First-principles data

IrSn$_2$ [Fm$\bar{3}$m] | DFT-PBE | density of states within about 0.2 eV of the Fermi level 0.441 states/eV per atom | mean Fermi velocity 7.488 10⁵ m/s
MnFePtNi [Pmmm], +3% uniaxial strain along [001] | DFT-PBEsol | longest distance from Pt to its first shell of neighbours 2.622 Å | mean transverse strain -1.027 %
L10 FePd [P4/mmm] | LDA (VWN) | density of states within about 0.2 eV of the Fermi level 0.649 states/eV per atom | spin polarisation near the Fermi level -58.44 % | largest spin moment on one atom 2.826 μB; vs experiment: ordered moment = 3.01 μB (for Fe, extrapolated from room temperature to 0 K, by neutron diffraction)
AgAuBi2 [Immm] | DFT-PBEsol | density of states within about 0.2 eV of the Fermi level 0.475 states/eV per atom | mean Fermi velocity 7.479 10⁵ m/s
FeLiO$_8$S$_2$ [C2/m], at 2 GPa | PBEsol0 | net moment 0.42 μB/atom
Bi$_4$GeTe$_7$ [P$\bar{3}$m1] | DFT-PBEsol (remark: doubtful: it includes the strain energy of another functional's geometry) | energy of formation -0.19 eV/atom; vs experiment: formation enthalpy = -191 kJ/mol (quantitative DTA)
Ag$_3$CuO$_2$ [R$\bar{3}$m] | MACE-MPA-0 (machine-learned potential) | lowest optical phonon at the zone centre (negative if imaginary) 23.61 cm⁻¹
ordered Sc$_{0.6}$Al$_{0.4}$N [R$\bar{3}$m] | DFT-PBEsol | density 4.278 g/cm³ | mean distance to the nearest neighbour 2.146 Å | lattice constant a 3.053 Å | lattice constant c 37.34 Å | mean distance from the Al site to its 6 nearest neighbours 2.099 Å
C$_2$ScV [R$\bar{3}$m], +1.5% biaxial strain in the (0001) plane | DFT-PBEsol | density of states within about 0.2 eV of the Fermi level 0.227 states/eV per atom | mean Fermi velocity 3.905 10⁵ m/s
CSi$_3$ [R3m] | PET-MAD-S 1.6 (machine-learned potential) | volume 14.6 Å³/atom
CPb$_3$ [Pm] | r2SCAN+rVV10 | density of states within about 0.4 eV of the Fermi level 0.352 states/eV per atom
Ca$_3$CrO$_6$Ru [C2/c] | PBE+U | energy of formation -2.58 eV/atom
Al$_9$Ta$_2$Ti [Fmmm] | MACE-MPA-0 (machine-learned potential) | volume 15.4 Å³/atom
LaLuSi2O7 [C2] | MACE-MPA-0+D3(BJ) (machine-learned potential) | volume 13.4 Å³/atom
ordered Sn$_{0.2}$Ge$_{0.4}$Si$_{0.4}$ [Cm] | GFN1-xTB (tight binding) | lowest optical phonon at the zone centre (negative if imaginary) 40.08 cm⁻¹
Co$_3$Fe [Cmmm] | DFT-PBEsol | volume 10.7 Å³/atom
CoNiSi$_6$Ti [P3m1], -1% uniaxial strain along [1-100] | DFT-PBEsol | volume 13.8 Å³/atom
Fe$_4$Ni [Fmmm] | EAM (force field) | shear modulus (Hill average) 64.27 GPa | Young's modulus (Hill average) 169.9 GPa | Poisson's ratio (Hill average) 0.322 | longitudinal speed of sound in a polycrystal 5.525 km/s | transverse speed of sound in a polycrystal 2.831 km/s | elastic Debye temperature 416.1 K
NiVZn [Imm2], on the lattice of VNiAg | DFT-PBE | net moment 0.25 μB/atom
tetragonal O$_3$SrTi [I4/mcm], -3.6% biaxial strain in the (001) plane | revPBE | calculated smallest direct gap 2.222 eV; vs experiment: unstrained O3SrTi (I4/mcm): band gap = 3.2 eV (single crystal, 4.2 K, spectroscopic ellipsometry)
ZrSn3S8, sheet | DFT-PBEsol | mean electron mass 0.36 m_e
rutile-type O$_2$Si, +3% uniaxial strain along [100], other dimensions held | BKS (force field) | energy relative to the unstrained cell 13.12 meV/atom | uniaxial stress, positive in tension 17.78 GPa
AlCu [Pm$\bar{3}$m], started as CsCl type | SevenNet-0 (machine-learned potential) | volume 13.3 Å³/atom; vs experiment: AlCu (C2/m): volume = 14.03 Å³/atom (diffraction)
CsN$_6$W$_2$ [Fd$\bar{3}$m] | DFT-PBE | calculated band gap 0.00 eV